At the r²SCAN+U+rVV10 level, BaLaMnO4 in P4/nmm shows a maximum local moment m_max of 3.49 μB, a magnetic polarization J of 0.46 T, a magnitude of the spin polarization at the Fermi level of 100 % and a FM stabilisation energy against the most favourable competing order of 5 meV per magnetic atom.
According to r²SCAN+U, monoclinic CrO2 in C2/m, No. 12 has a maximum local moment m_max of 1.95 μB, a magnetic polarization J of 0.79 T, a magnitude of the spin polarization at the Fermi level of 100 % and a FM stabilisation energy against the most favourable competing order of 22 meV per magnetic atom. Measurements on CrO2 (P42/mnm) find a saturation magnetisation of 0.647 T (298 K).
At the DFT-r2SCAN level, Heusler Ni2MnGe in Fm-3m shows a maximum local moment m_max of 3.68 μB, a magnetic polarization J of 1.06 T, a magnitude of the spin polarization at the Fermi level of 21 % and a FM stabilisation energy against the most favourable competing order of 82 meV per magnetic atom.
According to r²SCAN+U+rVV10, rhombohedral LiCoCl3 in R3c, No. 161 has a maximum local moment m_max of 2.66 μB, a magnetic polarization J of 0.00 T and a FM stabilisation energy against the most favourable competing order of -26 meV per magnetic atom.
According to DFT-r2SCAN, cubic Cu4MnSe4 in P-43m, No. 215 has a maximum local moment m_max of 3.77 μB, a magnetic polarization J of 0.00 T, a magnitude of the spin polarization at the Fermi level of 0.0 % and a FM stabilisation energy against the most favourable competing order of -9 meV per magnetic atom.
According to r²SCAN+U, rhombohedral CoCO3 in R-3c, No. 167 has a maximum local moment m_max of 2.64 μB, a magnetic polarization J of 0.00 T and a FM stabilisation energy against the most favourable competing order of -6 meV per magnetic atom. Experiment gives CoCO3 (R-3c) a saturation magnetisation of 0.0603 T (in the basal plane, spontaneous weak ferromagnetic moment of canted antiferromagnet, not sublattice saturation).
According to DFT-r2SCAN, hexagonal Mn5Si3 has a maximum local moment m_max of 3.25 μB, a magnetic polarization J of 1.62 T, a magnitude of the spin polarization at the Fermi level of 8 % and a FM stabilisation energy against the most favourable competing order of 95 meV per magnetic atom. Experiment gives it an ordered moment of 2.3 μB (for Mn, the largest of the sites' moments).
At the DFT-r2SCAN level, cubic MnOsSb in F-43m, No. 216 shows a maximum local moment m_max of 3.58 μB, a magnetic polarization J of 0.00 T, a magnitude of the spin polarization at the Fermi level of 0.0 % and a FM stabilisation energy against the most favourable competing order of -185 meV per magnetic atom.